{"compound": "HfZr2TiO8", "space_group": "Pm", "system": "N substituting for O (site 6 of 8), 1 in 16", "method": "MACE-MPA-0 (machine-learned potential)", "substitution energy [eV]": 5.1}
{"compound": "(11-20)-oriented hexagonal diamond Si surface", "system": "H-passivated thin film, t = 5.7 Å", "method": "PBE", "ionization energy [eV]": 5.2}
{"compound": "CaBaS2", "space_group": "R-3m", "method": "PBEsol", "lattice constant a [Å]": 4.226, "lattice constant c [Å]": 20.85, "density [g/cm³]": 3.732, "mean distance to the nearest neighbour [Å]": 2.943, "shortest distance between two atoms [Å]": 2.888}
{"compound": "Al2Ga3InN6", "space_group": "P3m1, trigonal", "system": "Ge_{N} center (site 3 of 6), 1 out of 18", "method": "PBE", "remark": "doubtful: the moment doesn't fit the electron count, so bands are partly filled on this k-mesh", "calculated widest gap near the Fermi level [eV]": 0.416, "calculated gap between filled and empty levels [eV]": 0.000}
{"compound": "ordered Hf0.25Zr0.5Ti0.25Si", "space_group": "Pm, monoclinic", "method": "PW91", "density of states within about 0.4 eV of the Fermi level [states/eV per atom]": 0.350}
{"compound": "CuSnPF", "space_group": "P4/mmm, tetragonal", "system": "neutral Sn_{Cu} center, calculated in a cell of 32 atoms", "method": "PBE", "density of states within about 0.4 eV of the Fermi level [states/eV per atom]": 0.219}
{"compound": "(110)-oriented B3 ZnO surface", "system": "6.5 Å thin film", "method": "LDA", "remark": "doubtful: it includes the strain energy of another functional's geometry", "surface energy [J/m2]": 1.1}
{"compound": "(11-20)-oriented PbZnNP surface", "space_group": "P3m1, trigonal", "system": "3.8 Å thin film", "method": "rVV10", "electron affinity [eV]": 5.0}
{"compound": "ordered Ba0.5Sr0.5Hf0.5Ti0.5O3", "space_group": "Pmmm, orthorhombic", "method": "MACE-MPA-0 (machine-learned potential)", "energy of formation [eV/atom]": -3.4}
{"compound": "CoTiSi", "space_group": "P-62m, hexagonal", "method": "PBEsol", "density of states within about 0.2 eV of the Fermi level [states/eV per atom]": 0.725}
{"compound": "LiAg3S2", "space_group": "Ibam, orthorhombic", "method": "PBE", "energy of formation [eV/atom]": -0.4}
{"compound": "beta-RuP4", "space_group": "P-1", "system": "(001) surface, 18.5 Å film", "method": "PET-OMAD-S (machine-learned potential)", "surface energy [J/m2]": 1.6}
{"compound": "TiScH4", "space_group": "R-3m, rhombohedral", "system": "neutral Sc_{Ti} center, calculated in a cell of 24 atoms", "method": "PBEsol", "mean outward shift of the defect site's first shell of neighbours [Å]": 0.079, "largest shift of a host atom [Å]": 0.080}
{"compound": "(110)-oriented MgNi surface", "space_group": "Pm-3m, cubic", "system": "6.4 Å thin film", "method": "PBE", "work function [eV]": 4.1}
{"compound": "(001)-oriented B1 LaAs surface", "system": "9.3 Å thin film", "method": "PBE", "work function [eV]": 3.7}
{"compound": "WN", "space_group": "P63mc", "method": "SevenNet-l3i5 (machine-learned potential)", "energy of formation [eV/atom]": -0.1, "lab value": "WN (δ, WC-type, P-6m2): formation enthalpy -24.5 kJ/mol, or -0.127 eV/atom (298 K)"}
{"compound": "AuMg5", "space_group": "R32, rhombohedral", "method": "PBE", "remark": "doubtful", "density of states within about 0.4 eV of the Fermi level [states/eV per atom]": 0.333}
{"compound": "Bi3Y8SbS6", "space_group": "P-6m2, hexagonal", "method": "PBEsol", "energy of mixing from Y4Sb2S3 and Y4Bi2S3 in the P-6m2 structure [meV/atom]": 4.817}
{"compound": "monoclinic ZrO2", "space_group": "P21/c", "system": "(010) surface, 7.8 Å film", "method": "HSE06@PBE", "calculated smallest direct gap [eV]": 3.528, "lab value": "bulk ZrO2 (monoclinic, P21/c): smallest direct gap 5.3 eV (electron energy loss spectroscopy)"}
{"compound": "YCI", "space_group": "C2/m, monoclinic", "system": "freestanding sheet, 1-layer", "method": "PBE+D3(BJ)", "mean distance to the nearest neighbour [Å]": 2.246, "height between the outermost atoms [Å]": 6.957, "lattice constant a [Å]": 3.857, "lattice constant b [Å]": 7.200}
{"compound": "Ir2TiWO8", "space_group": "Immm, orthorhombic", "method": "PET-OMat-S (machine-learned potential)", "volume [Å³/atom]": 11}
{"compound": "Au3Rb2KSb2", "space_group": "R-3m, rhombohedral", "method": "PET-MAD-S 1.6 (machine-learned potential)", "shear modulus (Hill average) [GPa]": 6.23, "Young's modulus (Hill average) [GPa]": 17.06, "elastic constant C11 [GPa]": 32.53, "elastic constant C12 [GPa]": 14.21, "elastic constant C13 [GPa]": 14.53, "elastic constant C33 [GPa]": 45.27}
{"compound": "InMg3Ca2", "space_group": "R-3m, rhombohedral", "system": "Cd_{Mg} center, 1 out of 12", "method": "WC", "density of states within about 0.4 eV of the Fermi level [states/eV per atom]": 0.593}
{"compound": "(010)-oriented Zn3SSeTe surface", "space_group": "Cm, monoclinic", "system": "4.1 Å thin film", "method": "HSE06@PBE", "ionization energy [eV]": 6.5}